## (100)-oriented BaClBr surface (P4/nmm), 12.3 Å slab
PBE0@PBE results
calculated VBM–CBM gap: 6.72 eV

## Sr2F3Cl (R3m), (11-20) surface, 4.2 Å film
PBE0@PBE results
calculated VBM–CBM gap: 7.25 eV

## Ca$_2$Si$_2$AsP$_2$Br$_3$ (Cm)
TPSS results
remark: doubtful: so small a gap may close between the k-points
calculated VBM–CBM gap: 0.07 eV

## Li2TaNbO6 (R-3), (11-20) surface, 10.3 Å film
GGA-PBEsol results
calculated VBM–CBM gap: 3.12 eV

## K2Au2GeSe4, (010) film, about 10 Å thick (on the ordered crystal's own axes)
HSE06@PBE results
calculated VBM–CBM gap: 2.25 eV

## InAl2B3N6 (Cm)
GGA-PBEsol results
calculated VBM–CBM gap: 2.44 eV

## WMoS3Se (Pm), sheet, 1 layer
HSEsol results
calculated VBM–CBM gap: 2.25 eV

## yttrium scandium aluminum oxide YScAl$_2$O$_6$ (R3)
GW (G0W0 from PBE) results
calculated VBM–CBM gap: 6.69 eV

## Cd$_2$Zn$_2$Mg$_2$SSe$_5$ (P3m1)
HSE06 results
calculated VBM–CBM gap: 2.01 eV

## GeBi$_2$Te$_4$ (R$\bar{3}$m), nanosheet, number of layers: 2
HSE06 results
calculated VBM–CBM gap: 0.99 eV
observed: bulk GeBi2Te4 (R-3m): band gap = 0.18 eV

## (100)-oriented CaBa$_2$B$_2$O$_6$ surface (C2/m), 4.2 Å slab
HSE06@PBE results
calculated VBM–CBM gap: 3.71 eV

## (11$\bar{2}$0)-oriented ordered GaP$_{0.2}$As$_{0.8}$ surface (R3m), 4.0 Å slab
GGA-PBEsol results
calculated VBM–CBM gap: 1.56 eV
observed: bulk GaP0.2As0.8 (alloy, F-43m): band gap = 1.62 eV (300 K)

## (10$\bar{1}$0)-oriented B4 zinc(II) oxide surface, 8.4 Å slab
PBE+D3(BJ) results
calculated VBM–CBM gap: 1.07 eV
observed: bulk ZnO (P63mc): band gap = 3.37 eV (powder, 10 K, photoluminescence)

## Sn$_4$Au$_4$NiCuAg$_2$ (C2/m)
GGA-PBE results
calculated VBM–CBM gap: 0.00 eV

## LiNbO3-type lithium tantalate
revPBE results
calculated VBM–CBM gap: 3.69 eV
observed: band gap = 4.53 eV (powder, diffuse reflectance)

## SrCaHfSnO6 (I-4)
PBE0 results
calculated VBM–CBM gap: 6.64 eV

## (100)-oriented ordered Ti$_{0.5}$Zr$_{0.5}$ surface (Pmmn), 10.7 Å slab
GGA-PBEsol results
calculated VBM–CBM gap: 0.00 eV

## (100)-oriented ordered PbSe$_{0.8}$Te$_{0.2}$ surface (C2/m), 12.6 Å slab
GGA-PBE results
calculated VBM–CBM gap: 0.69 eV

## titanium chromium nitride Ti$_2$CrN$_3$ (Immm), (010) slab, 8.4 Å slab
PW91 results
calculated VBM–CBM gap: 0.00 eV

## Ti2GeO6 (C222)
PBEsol+U results
calculated VBM–CBM gap: 3.97 eV

## strontium fluoride, (111)-oriented film, ~10 Å thick
HSE06 results
calculated VBM–CBM gap: 8.25 eV

## TaNbC2 (P-3m1)
LDA results
calculated VBM–CBM gap: 0.00 eV

## TaSTe (I$\bar{4}$m2)
GGA-PBEsol results
calculated VBM–CBM gap: 0.00 eV

## Ca2As5P (Cm)
LDA results
calculated VBM–CBM gap: 0.00 eV

## (001)-oriented MoW$_2$Si$_4$Ge$_2$ surface (C2), 6.7 Å slab
GGA-PBEsol results
calculated VBM–CBM gap: 0.00 eV

## (10$\bar{1}$0)-oriented intermetallic Ba$_4$HgCdSn$_2$ surface (R$\bar{3}$m), 5.2 Å slab
HSE06+D3(BJ)-ATM results
calculated VBM–CBM gap: 0.00 eV

## (110)-oriented chalcopyrite copper indium sulfide surface (I$\bar{4}$2d), 7.9 Å slab
revPBE results
calculated VBM–CBM gap: 0.80 eV
observed: bulk CuInS2 (chalcopyrite, I-42d): band gap = 1.55 eV

## Hf2ZrSnO8 (I-42m)
r²SCAN results
calculated VBM–CBM gap: 4.23 eV

## (010)-oriented In$_3$PSb$_2$ surface (Imm2), 6.7 Å slab
HSE06+D3(BJ) results
calculated VBM–CBM gap: 0.89 eV

## intermetallic Na$_2$Au (I4/mcm)
vdW-DF-cx results
calculated VBM–CBM gap: 0.00 eV

## As$_4$P$_3$I$_3$ (Cm), nanosheet, 1-layer
HSEsol results
calculated VBM–CBM gap: 0.68 eV

## SnSSe (P3m1), nanosheet, number of layers: 5
PBE+D3(BJ) results
calculated VBM–CBM gap: 0.66 eV
observed: SnSSe (alloy, P-3m1): band gap = 1.59 eV (nanostructure, diffuse reflectance)